Calculated properties

C8H26Al2N4 (space group P-1), -1% biaxial strain in the (001) plane by r2SCAN+D3(BJ)-ATM → harmonic mean of the directional hole effective masses 2.940 m₀, strain energy per atom 0.098 meV/atom, average of the two in-plane principal stresses (tension taken as positive) -0.210 GPa
XeF₂ (space group I4/mmm), +0.75% uniaxial strain along [001] by mBEEF → harmonic mean of the directional hole effective masses 2.070 m₀
ordered Cs₀.₅Rb₀.₅MgSb₀.₇₅As₀.₂₅ (space group I4mm), on the lattice of Cs2K2Mg4Sb3As by LDA → harmonic mean of the directional hole effective masses 0.486 m₀
BaIn₂SnO₆ (space group R3̄) by LDA (remark: doubtful) → harmonic mean of the directional hole effective masses 2.442 m₀
AsOFCl2 (space group P21/c) by r2SCAN+D3(BJ) (remark: doubtful) → harmonic mean of the directional hole effective masses 5.865 m₀
K₂LiGaF₆ (space group Fm3̄m) by GLLB-SC (remark: doubtful) → harmonic mean of the directional hole effective masses 3.779 m₀
C₁₄H₁₂F₁₂I₂N₂ (space group P1̄) by LDA (remark: doubtful) → harmonic mean of the directional hole effective masses 3.304 m₀
SrWO4 (space group P2/c), +3% uniaxial strain along [001] by r2SCAN → harmonic mean of the directional hole effective masses 1.993 m₀
NiPS₃ (space group C2/m), +3% uniaxial strain along [100] by r2SCAN+rVV10 → harmonic mean of the directional hole effective masses 0.964 m₀, largest atomic spin magnetic moment 1.369 μB, strain energy per atom 6.881 meV/atom, uniaxial stress σ (positive in tension) 4.002 GPa; vs lab value: unstrained NiPS3 (C2/m): ordered moment = 1.05 μB (for Ni, by neutron diffraction)
MgRh₂S₄ (space group Fd3̄m) by AM05 → harmonic mean of the directional hole effective masses 1.470 m₀
2H-AlP, -2.25% biaxial strain in the (0001) plane by GLLB-SC → harmonic mean of the directional hole effective masses 0.487 m₀
PbGe₂Cl₆ (space group C2/m), -2% uniaxial strain along [100] by LMBJ → harmonic mean of the directional hole effective masses 3.342 m₀
C10H14O4Pt (space group P-1), at 6 GPa by MVS (remark: doubtful) → harmonic mean of the directional hole effective masses 1.485 m₀
CdZnGeSe₄ (space group I4̄), -1.5% biaxial strain in the (001) plane by r2SCAN (remark: doubtful) → harmonic mean of the directional hole effective masses 0.344 m₀
Cs2NaCoC6N6 (space group Fm-3m), +3.6% biaxial strain in the (001) plane, other dimensions held by PBEsol (remark: doubtful) → harmonic mean of the directional hole effective masses 4.940 m₀
Sc2CuAgO4 (space group C2/m) by r2SCAN → harmonic mean of the directional hole effective masses 1.365 m₀
Sr₂BiSbO₄BrCl (space group Pm), at 2 GPa by r2SCAN → harmonic mean of the directional hole effective masses 1.401 m₀
Ag3AsO3 (space group R3c) by PBEsol → harmonic mean of the directional hole effective masses 1.166 m₀
MgLa₂HfO₆ (space group R3̄), on the lattice of MgLa2GeO6 by vdW-DF-cx → harmonic mean of the directional hole effective masses 1.049 m₀
Ba2BiNbO6 (space group I4/m) by TASK → harmonic mean of the directional hole effective masses 0.381 m₀
InS (space group Pnnm), +1% uniaxial strain along [001] by TASK → harmonic mean of the directional hole effective masses 0.799 m₀
Na₂CuBi₃ZrS₈ (space group C2/m) by PBEsol → harmonic mean of the directional hole effective masses 0.375 m₀
ordered Mg₀.₅Zn₀.₅O (space group C2/m), -1.5% biaxial strain in the (001) plane by r2SCAN (remark: doubtful) → harmonic mean of the directional hole effective masses 1.074 m₀
LiScPb₂O₆ (space group P3̄1m) by r2SCAN → harmonic mean of the directional hole effective masses 1.349 m₀